Task: estimate the optB88-vdW result for Mn substituting for Si (site 1 of 2) in Pd2Si (P-62m) (16.7% Mn).
Answer: density of states within about 0.4 eV of the Fermi level 0.342 states/eV per atom, spin polarisation near the Fermi level 6.57 %, net spin moment of the cell 4.674 μB and largest spin moment on one atom 4.116 μB

Q: What does PBEsol give for a neutral ruthenium-on-gallium antisite defect in cubic RuCoGa₂ (Fm3̄m, no. 225) (32-atom host supercell)?
A: The density of states within about 0.4 eV of the Fermi level is 0.570 states/eV per atom, the spin polarisation near the Fermi level is -8.96 %, the net spin moment of the cell is 2.287 μB and the largest spin moment on one atom is 1.276 μB.

Q: What does HSE06 give for RhNiAl2 (P4/mmm)?
A: The elastic constant C33 is 224.2 GPa, the elastic constant C44 is 119.1 GPa and the Poisson's ratio (Hill average) is 0.297.

Task: estimate the LDA result for monoclinic ordered ZnGeP₁.₅As₀.₅ (C2, no. 5).
Answer: formation energy -0.19 eV per atom

Q: What does r²SCAN+rVV10 give for LaAuO3 (P21/m) (remark: doubtful)?
A: The electron effective mass is 1.89 electron masses.

Task: estimate the r2SCAN result for InAl5P4Sb2 (P3m1) (remark: doubtful: the average over energy may be far from the value at the Fermi level itself, and can even change the other way).
Answer: density of states within about 0.4 eV of the Fermi level 0.077 states/eV per atom

Task: estimate the HSE06 result for the (100) surface of Zn7Al (I4/mmm) (3.9 Å film).
Answer: theoretical band gap 0.00 eV

Q: What does PET-OMat-S (machine-learned potential) give for monoclinic Ti₂Nb₂CN₃ (C2/m, no. 12)?
A: The lowest optical phonon at the zone centre (negative if imaginary) is 137.8 cm⁻¹.

Q: What does SOGGA give for a fluorine atom occupying an oxygen lattice site (6-fold site) in tetragonal SrTiO₃ (1/24 substitution)?
A: The theoretical widest gap near the Fermi level is 1.960 eV and the theoretical gap between filled and empty levels is 0.000 eV.
Measurements on undoped SrTiO3 (perovskite, I4/mcm) find a band gap of 3.22 eV (single crystal, 8 K, photoluminescence).

Task: estimate the BEEF-vdW result for a neutral In vacancy (site 4 of 6) in In6AlP2As5 (Cm) (42-atom cell, from the pure elements) (remark: doubtful: it includes the strain energy of another functional's geometry).
Answer: formation energy 3.34 eV

Q: What does PBEsol give for the (100) surface of tetragonal MnNi₃ (I4/mmm, no. 139) (7.0 Å thick film)?
A: The magnetic moment is 1.27 μB per atom.

Task: estimate the r2SCAN result for MnFeAl4 (P4/mmm).
Answer: theoretical band gap 0.00 eV

Q: What does PBEsol give for the (100) surface of orthorhombic Zr₂PtSi₂ (Immm, no. 71) (7.6 Å thick film)?
A: The work function is 4.18 eV.

Q: What does PBEsol give for a neutral lanthanum-site vacancy in double perovskite MgLa₂GeO₆ (relative to the pure elements, supercell of 30 atoms)?
A: The formation energy is 12.75 eV.

Q: What does r2SCAN give for Sb substituting for S in Mg4STe3 (Pmn21) (1 in 4)?
A: The net spin moment of the cell is 1 μB and the largest spin moment on one atom is 0.352 μB.

Task: estimate the r2SCAN result for cubic Mn₂FeGe (F4̄3m, no. 216) (remark: doubtful).
Answer: formation energy 0.04 eV per atom

Q: What does r²SCAN+D3(BJ)+SOC give for the (112̄0) surface of rhombohedral LaYPS (R3m, no. 160) (8.1 Å thick film) (remark: doubtful: it includes the strain energy of another functional's geometry)?
A: The surface energy is 1.49 J/m².

Q: What does HISS give for the (101̄0) surface of trigonal TiNb₂Ru₃ (P3̄m1, no. 164) (3.8 Å thick film)?
A: The work function is 3.93 eV.

Task: estimate the HSE06 result for a (001) surface slab of Sc₃Ir₂Ga₄ (film thickness ~14 Å, plane indexed on the ordered lattice).
Answer: density of states within about 0.2 eV of the Fermi level 0.419 states/eV per atom

Task: estimate the SevenNet-l3i5 (machine-learned potential) result for the (010) surface of TiCoAs (Pnma) (5.5 Å film).
Answer: surface energy 1.74 J/m²

Q: What does mBEEF give for the (100) surface of monoclinic BaO₄ (C2/c, no. 15) (4.9 Å thick film) (remark: doubtful: the gap is so narrow that the bands may be crossed or inverted)?
A: The theoretical smallest direct gap is 0.127 eV.

Task: estimate the HSE06 result for the (010) surface of GaAl2P2Sb (Cm) (8.0 Å film).
Answer: theoretical smallest direct gap 1.987 eV

Q: What does vdW-DF-C09 give for a chlorine atom occupying an oxygen lattice site in trigonal TiO₂ (P3₁21, no. 152) (1/18 substitution) (remark: doubtful: it includes the strain energy of another functional's geometry)?
A: The substitution energy is 2.96 eV.

Task: estimate the vdW-DF3-opt2 result for trigonal YSc₃In₂N₆ (P3̄m1, no. 164).
Answer: theoretical widest gap near the Fermi level 0.889 eV and theoretical gap between filled and empty levels 0.889 eV